Simulation summary

We ran r2SCAN on Rb2CaCl4 in I4/mmm and found that its average volume per atom is 33.5 Å^3/atom.
We ran HSE06 on Cs₃KEu₄Mo₈O₃₂ in P1 and found that its average volume per atom is 17.7 Å^3/atom.
We ran r2SCAN+rVV10 on ordered RbTe₀.₅S₀.₅ in Pnma and found that its average volume per atom is 35.7 Å^3/atom.
We ran r2SCAN on Cu2MnSn in Fm-3m and found that its average volume per atom is 14.9 Å^3/atom. Experiment gives it a volume of 14.72 Å³/atom (diffraction).
We ran r2SCANh on In₃₁AsO₄₈ in R3 and found that its average volume per atom is 12.6 Å^3/atom.
We ran r2SCAN on the Ta-V-Ru compound Ta₂V₃Ru in R-3m and found that its average volume per atom is 15.0 Å^3/atom.
We ran r2SCAN on LiW12Rh60 in Imm2 (no spin) and found that its average volume per atom is 13.9 Å^3/atom.
We ran r2SCAN+rVV10 on Zn2P2S6 in R-3 and found that its average volume per atom is 19.7 Å^3/atom.
We ran HSE06 on Sr₇NiRh₈Te₈O₄₈ in P1 and found that its average volume per atom is 13.9 Å^3/atom.
When V54N in P4/mmm (no spin) is calculated with r2SCAN, the average volume per atom is 13.1 Å^3/atom.
We ran r2SCAN+rVV10 on the Gd-Mg-In-Pb compound Gd₃Mg₃In₂Pb in P-62m and found that its average volume per atom is 26.1 Å^3/atom.
We ran r2SCAN+rVV10 on AgGaSeS in Cc and found that its average volume per atom is 22.7 Å^3/atom.
We ran r2SCAN on HfSn2O6 in Pbcn and found that its average volume per atom is 12.0 Å^3/atom.
We ran r2SCAN on CuFeIrS4 in Imma and found that its average volume per atom is 16.5 Å^3/atom.
We ran optB86b-vdW on Cu₆ZnGe (copper zinc germanide) in P-6m2 and found that its average volume per atom is 12.3 Å^3/atom.
We ran r2SCAN+rVV10 on Y4Mo4O11 in Pbam and found that its average volume per atom is 12.5 Å^3/atom. Experimentally, Y4Mo4O11 (Pbam) has a volume of 12.54 Å³/atom (293 K, diffraction).